Simulation summary

When a sheet of CdI2-type FeBr2 (P-3m1) (3 layers) is calculated with rev-vdW-DF2, the work function φ is 5.42 eV.
We ran PBEsol on the (110) surface of TiTaNb2C4 (P4mm) (6.6 Å film) and found that its γ_surf is 1.70 J/m2.
When a (100)-oriented PdTiSi2 surface (Pmn21, No. 31) (film 5.9 angstroms in thickness) is calculated with r2SCAN, the N(E) within ~0.2 eV of EF is 0.614 states/eV per atom.
When the (10-10) surface of AuAgSn2 (P-3m1) (11.2 Å film) is calculated with PBE, the work function φ is 4.28 eV.
When Zr_La in Y3LaSe4 (Pm-3m, No. 221) (1-in-4 replacement) is calculated with r2SCAN, the cell parameter a is 5.811 angstrom, the mean distance between the dopant and its 6 nearest neighbours is 2.792 angstrom and the ΔV/V (per-atom volumes) is -2.335 %.
We ran PBEsol+D3(BJ) on CdLi4Na2Cl8 (I4/mmm, No. 139) and found that its isotropic shear modulus μ (Hill approximation) is 19.61 GPa, its modulus of elasticity (Hill average) is 48.37 GPa, its highest zone-center phonon frequency of the computed cell is 361.2 cm-1, its VRH Poisson's ratio is 0.233, its aggregate compressional wave velocity VP is 4.538 km/s and its vt (polycrystal) is 2.677 km/s.
When V_Ni× in NiPtHf2Ge2 (P-4m2, No. 115) (24-atom supercell, referenced to the pure elements) is calculated with r2SCAN, the energy of formation is 1.95 eV.
When V_Al× (site 3 of 4) in ordered Ga0.2Al0.8P (Cm, No. 8) (30-atom simulation cell) is calculated with PBE (remark: doubtful: the moment doesn't fit the electron count, so bands are partly filled on this k-mesh), the net spin magnetization integrated over the cell is 0.750 μB and the largest atomic spin magnetic moment is 0.231 μB.
When the (100) surface of BaLiTeF (P4/nmm) (4.5 Å film) is calculated with PBE0@PBE, the ionization energy is 5.69 eV.
We ran PET-MAD-S 1.6 (machine-learned potential) on SnCa3Te4 (Pm-3m, No. 221) and found that its vt (polycrystal) is 2.339 km/s and its elastic Debye temperature θD is 242.2 K.
We ran PBEsol on a (10-10)-oriented iron palladium surface (P63/mmc, No. 194) (film 7.0 angstroms in thickness) and found that its ⟨dNN⟩ is 2.559 angstrom, its z_max − z_min of the slab's atomic positions is 5.686 angstrom and its shortest interatomic contact is 2.474 angstrom.
We ran r2SCAN on Zr substituting for Bi (site 2 of 2) in a sheet of Bi2InSbS2Te4 (1 in 4) and found that its cell parameter a is 4.259 angstrom, its b lattice parameter is 7.309 angstrom, its distance between the outermost atomic planes is 7.008 angstrom, its mean distance between the dopant and its 6 nearest neighbours is 2.783 angstrom and its areal strain based on area per atom is 0.272 %.
Measurements on Fe (Im-3m) find a mean surface energy of 1.95 J/m² (in ultra high vacuum or helium). We ran PBEsol on a (001)-oriented elemental iron surface (Fm-3m, No. 225) (film 5.1 angstroms in thickness) (remark: doubtful) and found that its γ_surf is 3.94 J/m2.
We ran r2SCAN on ordered In0.25Ga0.5Al0.25As (P-4m2, No. 115) and found that its computed widest DOS gap near the Fermi level EF is 0.882 eV and its computed occupied-unoccupied gap is 0.882 eV.
When a 2D form of ordered Sn0.5Ge0.5Se2 (P2/m, No. 10) (4 layers thick) is calculated with PBE+D3 (remark: doubtful: the gap is so narrow that the bands may be crossed or inverted), the computed minimum direct band gap is 0.243 eV.
When a (010)-oriented ordered CdSe0.25Te0.75 surface (Cm, No. 8) (film 11.5 angstroms in thickness) is calculated with PBEsol, the ionization energy is 5.47 eV.
When TiN (Fm-3m) is measured, the work function is 4.5 eV. We ran PBEsol on a (001)-oriented delta-titanium(III) nitride surface (film 16.8 angstroms in thickness) and found that its work function φ is 2.99 eV.
In the lab, GaSe (phase not stated) shows a formation enthalpy of -38.5 kcal/mol (298 K). When 2H beta-gallium monoselenide is calculated with rev-vdW-DF2 (remark: doubtful: it includes the strain energy of another functional's geometry), the ΔHf is -0.56 eV/atom.
As measured, WS2 (R3m) has an ionisation energy of 5.74 eV (film, 1 layer). When a 2D form of 2H-tungsten(IV) sulfide (5 layers thick) is calculated with rev-vdW-DF2, the ionization energy is 5.36 eV.
We ran HSE06 on a (11-20)-oriented ordered LiCl0.6Br0.4 surface (R-3m, No. 166) (film 5.4 angstroms in thickness) and found that its computed minimum direct band gap is 5.390 eV.
When a (110)-oriented MnCoFe2 surface (P4/mmm, No. 123) (film 5.9 angstroms in thickness) is calculated with PBEsol, the ⟨dNN⟩ is 2.379 angstrom, the z_max − z_min of the slab's atomic positions is 4.205 angstrom and the shortest interatomic contact is 2.348 angstrom.
When a 2D form of HfSSe (R3m, No. 160) (4 layers thick) is calculated with PBE+D3(BJ) (remark: doubtful), the ionization energy is 6.31 eV.
When BiAs3Al4O12 (R3m, No. 160) is calculated with PBE0@PBE, the computed electronic band gap is 5.77 eV.
We ran PBE on a (110)-oriented film of dimagnesium silicide (slab thickness of about 11 Å) and found that its electron affinity is 3.71 eV.
We ran PBE on V_W× in WTeO6 (R-3, No. 148) ((0001) biaxial strain ε = +1% (indexed on the ordered crystal's axes), 32 atoms per cell) and found that its net spin magnetization integrated over the cell is 6.002 μB and its largest atomic spin magnetic moment is 0.716 μB.
When the (010) surface of KScBr4 (Cmmm) (5.3 Å film) is calculated with HSE06, the computed minimum direct band gap is 4.056 eV.
When GaP0.2As0.8 (alloy, F-43m) is measured, the band gap is 1.67 eV (polycrystal, 1e+17 carriers per cm³, 300 K, direct, electroreflectance). We ran HSE06 on a neutral As vacancy (site 4 of 4) in Ga5PAs4 (Cm) (30-atom cell) (remark: doubtful: the step to a band edge, which was taken from another method's bands, may not hold here) and found that its computed widest DOS gap near the Fermi level EF is 0.362 eV and its computed occupied-unoccupied gap is 0.000 eV.
We ran PBEsol on Ge_P (site 1 of 5) in Ga6P5As (P3m1, No. 156) (1-in-15 replacement) and found that its substitutional energy is 1.50 eV.
When a (110)-oriented Co3FeB2 surface (Fmm2, No. 42) (film 7.3 angstroms in thickness) is calculated with PBE, the γ_surf is 2.57 J/m2.
We ran PBE on TiNb2CN2 (I4mm) and found that its N(E) within ~0.2 eV of EF is 0.413 states/eV per atom.
We ran r2SCAN on a (10-10)-oriented LiC6 surface (P6/mmm, No. 191) (film 3.7 angstroms in thickness) and found that its work function φ is 6.43 eV.
We ran vdW-DF-C09 on ordered WSe1.5Te0.5 (P3m1, No. 156) and found that its computed widest DOS gap near the Fermi level EF is 0.855 eV and its computed occupied-unoccupied gap is 0.855 eV.